PBEsol predicts that NaBiSn2O6 (P4/mmm, #123) has an average volume per atom of 13.1 Å3/atom.
SevenNet-l3i5 (machine-learned potential) gives Cu4CoNiSn2 (Amm2, #38) (-2.4% [001] uniaxial strain) an average volume per atom of 13.6 Å3/atom.
Measurements on unstrained Si2N2O (Cmc21) find a volume of 11.76 Å³/atom (diffraction). r2SCAN gives Si2N2O (Cmc21) (+3% biaxial strain in the (001) plane) an average volume per atom of 12.5 Å3/atom.
PBEsol predicts that Ta5VN6 (P-6, #174) has an average volume per atom of 10.9 Å3/atom.
PBEsol predicts that Ca3AsPO8 (R3m, #160) (+2% [11-20] uniaxial strain) has an average volume per atom of 12.1 Å3/atom.
PET-OMat-S (machine-learned potential) predicts that SnGe (P63mc) has an average volume per atom of 30.1 Å3/atom.
In experiments on unstrained IrTe2 (C2), the volume is 23.77 Å³/atom (100 K, diffraction). r²SCAN+D3(BJ) predicts that 1T-IrTe2 (+0.75% (11-20) biaxial strain) has an average volume per atom of 24.4 Å3/atom.
MACE-MPA-0+D3(BJ) (machine-learned potential) gives CSi3O8 (P3m1, #156) an average volume per atom of 15.2 Å3/atom.
PBE gives Si9Ge3N16 (P1) (-1% biaxial strain in the (100) plane) an average volume per atom of 11.0 Å3/atom.
Experiment gives FeSe2 (Pnnm) a volume of 16.51 Å³/atom (148 K, diffraction). PBEsol gives pyrite-type FeSe2 an average volume per atom of 15.4 Å3/atom.
rev-vdW-DF2 predicts that ScB2N3 (P6_3/mcm, #193) has an average volume per atom of 13.2 Å3/atom.
r2SCAN predicts that Al4NPAs2 (Cm, #8) (+1.5% (001) biaxial strain) has an average volume per atom of 18.9 Å3/atom.
In experiments on In2S3 (R-3c), the volume is 21.83 Å³/atom (diffraction). PBEsol predicts that In2S3 (R-3c, #167) has an average volume per atom of 22.0 Å3/atom.
AM05 gives ordered Cd0.5Mg0.5S (R3m, #160) (+1.5% (0001) biaxial strain) an average volume per atom of 24.7 Å3/atom.
r2SCAN gives Zr2Nb3C2N3 (I4mm) an average volume per atom of 11.7 Å3/atom.
WC gives NaInO2 (R-3m, #166) (P = 20 GPa) an average volume per atom of 10.8 Å3/atom.
rigid-ion Morse (force field) predicts that Ba2TiSnO6 (P4/mmm) (-2% biaxial strain in the (110) plane) has an average volume per atom of 13.1 Å3/atom.
rev-vdW-DF2 predicts that TiReS4 (P-6m2, #187) (P = 2 GPa) has an average volume per atom of 17.6 Å3/atom.
rVV10 gives TaSi3C2Ge2 (P3m1, #156) an average volume per atom of 15.7 Å3/atom.
rev-vdW-DF2 predicts that ordered In0.875Ga0.125Te0.5Se0.5 (Pm, #6) has an average volume per atom of 32.4 Å3/atom.
vdW-DF-cx predicts that CdPbSe2 (P4mm, #99) (P = 2 GPa) has an average volume per atom of 25.5 Å3/atom.
PBEsol predicts that Zr7P4O8 (P-1, #2) has an average volume per atom of 15.8 Å3/atom.
PBE predicts that ScGeSbTe4 (Cmme, #67) (+1.6% (001) biaxial strain) has an average volume per atom of 31.3 Å3/atom.
As measured, unstrained GaN (P63mc) has a volume of 11.52 Å³/atom (diffraction). r²SCAN+D3(BJ) gives zinc-blende GaN (+0.75% [111] uniaxial strain) an average volume per atom of 11.7 Å3/atom.
PBEsol gives Bi2FeAlO6 (R3, #146) (+2% (0001) biaxial strain) (remark: not the ground state) an average volume per atom of 12.1 Å3/atom.
PBE predicts that K2NiF4-type Ba2RuO4 (I4/mmm, #139) (-2% [100] uniaxial strain) has an average volume per atom of 15.7 Å3/atom.
PET-MAD-S 1.6 (machine-learned potential) gives K2AuAs (Cmcm, #63) (-1% (001) biaxial strain) an average volume per atom of 29.2 Å3/atom.
PBEsol predicts that HfOsSi (P-62m, #189) (-2.4% [11-20] uniaxial strain) has an average volume per atom of 15.3 Å3/atom.
PBE gives ordered Mg0.5Cd0.25Zn0.25O (P4/mmm, #123) (-1% [110] uniaxial strain) an average volume per atom of 11.0 Å3/atom.
GFN1-xTB (tight binding) gives ordered Mo0.5W0.5S2 (P-6m2, #187) (+0.5% (0001) biaxial strain) (remark: doubtful: it relaxed to a cell whose proportions differ from the given one's by over 8%) an average volume per atom of 17.4 Å3/atom.
Experimentally, NbN (Fm-3m) has a volume of 10.50 Å³/atom (diffraction). r2SCAN predicts that NbN (P-62m) has an average volume per atom of 11.5 Å3/atom.
PBEsol+D3(BJ) gives In7P4As3 (Cm, #8) (-1.2% (001) biaxial strain) an average volume per atom of 25.8 Å3/atom.